DFT results

Compound & Symmetry & System & Theory & Remark & Result & measured \\
\hline
Cs2TiF4Cl2 & C2/m & at 2 GPa & LDA & - & calculated VBM–CBM gap 3.1 eV & - \\
VPtGa & No. 216 & - & LDA & - & mean atomic volume 16 Å^3/atom & - \\
Ca2MnO2Cl2 & No. 139 & - & r2SCAN & - & DOS within ~0.2 eV of E_F 0.218 states/eV per atom; spin polarization around the Fermi energy -73.76 %; largest atomic spin magnetic moment 4.087 μ_B & - \\
Y2ZnSi & No. 38 & - & vdW-DF-cx & - & DOS within ~0.2 eV of E_F 0.960 states/eV per atom; Fermi velocity averaged over the Fermi surface 2.310 10⁵ m/s & - \\
Li3SO4F & No. 215 & - & HSE06 & - & density 2.465 g/cm^3; avg. NN distance r_NN 1.788 Å; length of lattice vector a 4.506 Å; mean nearest-neighbour (NN) distance of lithium for a coordination number of 6 2.191 Å & - \\
zinc-blende CdS & F-43m & - & SevenNet-l3i5 (machine-learned potential) & - & mean atomic volume 26 Å^3/atom & volume 24.81 Å³/atom (diffraction) \\
K2NiF4-type Sr2VO4 & - & biaxial ε_∥ = +1%, (001) plane & r2SCAN+rVV10 & - & DOS within ~0.2 eV of E_F 0.329 states/eV per atom; spin polarization around the Fermi energy 97.28 %; largest atomic spin magnetic moment 0.995 μ_B & - \\
RhInSn & No. 46 & - & PBEsol & - & DOS within ~0.4 eV of E_F 0.477 states/eV per atom; maximum zone-centre phonon frequency ω_max of the modelled cell 229.7 1/cm; ΔE_mix vs. I4/mcm RhSn2 and I4/mcm RhIn2 -0.813 meV atom⁻¹ & - \\
H3SBr & No. 160 & - & optB88-vdW & - & frequency of the lowest Γ-point optical mode (negative values denote imaginary frequencies) 122.9 1/cm & - \\
MgCd3S2Te2 & No. 42 & - & PBEsol & - & K_0 48 GPa & - \\
CdZn3SSe3 & P3m1 & - & PBEsol & doubtful & ε_∞ (isotropic average) 7.179; directionally averaged long-wavelength refractive index 2.679 & - \\
Nb7Au & No. 123 & - & PET-OMAD-S (machine-learned potential) & - & stiffness matrix element C44 37.25 GPa; Hill-averaged Poisson ratio 0.381; longitudinal wave velocity of the polycrystalline aggregate 4.609 km s⁻¹; polycrystalline shear wave velocity 2.018 km s⁻¹; θ_D from elastic constants 261.8 K & - \\
SiS2 & Ibam & at 6 GPa & HSE06+D3(BJ) & - & mean atomic volume 19 Å^3/atom & SiS2 (I-42d) at ambient pressure: volume 21.34 Å³/atom (diffraction) \\
TiMnIrNi & Pmmm & - & PBEsol & not the ground state; doubtful: it relaxed to a cell whose proportions differ from the given one's by over 8% & Hill-averaged Poisson ratio 0.277; longitudinal wave velocity of the polycrystalline aggregate 5.086 km s⁻¹; polycrystalline shear wave velocity 2.827 km s⁻¹; θ_D from elastic constants 401.2 K & - \\
In2Al3P2Sb3 & No. 160 & under 2 GPa pressure & r2SCAN+SOC & - & mean atomic volume 27 Å^3/atom & - \\
MnP-type PtSi & - & ε_[001] = +2%, uniaxial & PBEsol & - & mean atomic volume 15 Å^3/atom & unstrained PtSi (Pnma): volume 14.79 Å³/atom (diffraction) \\
Ga5Al3N7As & P3m1 & - & MACE-MPA-0 (machine-learned potential) & without LO-TO splitting & maximum zone-center phonon frequency (no LO-TO splitting) 753 1/cm & - \\
Ta3Mn3Ir3Al2Tl & No. 44 & biaxial ε_∥ = -0.75%, (001) plane & r2SCAN & - & mean atomic volume 15 Å^3/atom & - \\
Mo2SSe2Te & No. 160 & - & r2SCAN+D3(BJ) & - & mean atomic volume 21 Å^3/atom & - \\
AgLiMgO2 & C2/m & - & PBEsol & doubtful & hole effective mass m_h* harmonically averaged over directions 1.619 m₀ & - \\
InGa4N5 & Imm2 & - & r2SCAN & doubtful & hole effective mass m_h* harmonically averaged over directions 0.385 m₀ & - \\
CaAg2Ge2 & No. 139 & - & WC & - & DOS within ~0.2 eV of E_F 0.299 states/eV per atom & - \\
BaSeI & No. 71 & in the unit cell of BaTeI & HSE06 & - & calculated min. direct gap 3.127 eV & - \\
Ge3HfO8 & No. 65 & - & r2SCAN & - & density 7.163 g/cm^3; avg. NN distance r_NN 1.909 Å; length of lattice vector a 6.326 Å; unit-cell parameter b 6.460 Å; c 5.949 Å; average distance from the Hf site to its 6 nearest neighbors 2.049 Å & - \\
Ca2TlInBr5Cl & P1 & - & MACE-MPA-0 (machine-learned potential) & - & mean atomic volume 35 Å^3/atom & - \\
HfTaInAl & No. 99 & - & MS2 & - & calculated VBM–CBM gap 0.0 eV & - \\
Br2ICl & No. 12 & biaxial ε_∥ = +3%, (001) plane & rVV10 & doubtful: it relaxed to a cell whose proportions differ from the given one's by over 8% & frequency of the lowest Γ-point optical mode (negative values denote imaginary frequencies) 24.28 1/cm & - \\
Ba2Ga & I4/mcm & - & PET-MAD-S 1.6 (machine-learned potential) & - & mean atomic volume 44 Å^3/atom & - \\
Al2O3 & R-3 & - & HSE06 & - & calculated min. direct gap 7.931 eV & Al2O3 (α (corundum), R-3c): band gap 9.0 eV (approximate value) \\
Ru2CuAl3 & No. 10 & - & r2SCAN & - & calculated VBM–CBM gap 0.0 eV & - \\
Ga2Al5P4Sb3 & R3m & +1.5% biaxial strain in the (11-20) plane & r2SCAN & - & strain perpendicular to the (11-20) plane -0.795 % & - \\
CuAlSe2 & No. 6 & under 0.5 GPa pressure & MACE-MPA-0+D3(BJ) (machine-learned potential) & without LO-TO splitting & maximum zone-center phonon frequency (no LO-TO splitting) 334 1/cm & - \\